When NTiY [#129] is calculated with DFT (PBEsol), the theoretical electronic band gap is 0.00 eV.

We ran DFT (PBEsol) on F₆Li₂Sn [#162] and found that its formation enthalpy is -2.76 eV atom⁻¹.

We ran PBE0@PBE on LaTeCl [P63mc] and found that its theoretical electronic band gap is 4.11 eV.

We ran PET-OMAD-S (machine-learned potential) on Al₂CuRu [#225] and found that its bulk modulus B is 163 GPa.

We ran DFT (PBEsol) on FeH₆Mg₂ [#225] (external pressure of 20 GPa) and found that its a is 5.987 Å, its density is 3.420 g cm⁻³, its mean nearest-neighbour distance is 1.658 Å, its minimum first-shell distance around H is 1.527 Å, its longest H bond length in the first coordination shell is 1.527 Å and its relative volume change is -15.62 %. Experimentally, FeH6Mg2 (Fm-3m) at ambient pressure has a density of 2.74 g/cm³. Experimentally, FeH6Mg2 (cubic, Fm-3m) at ambient pressure has a = 6.447 Å (powder, diffraction).

We ran HSE06 hybrid DFT on Au₂BaNi [#166] and found that its theoretical electronic band gap is 0.00 eV.

We ran r2SCAN meta-GGA on FrGaS₂ [#15] and found that its formation enthalpy is -1.24 eV atom⁻¹.

We ran HSE06 hybrid DFT on AuBrCs₂ [#63] and found that its theoretical min. direct gap is 1.215 eV.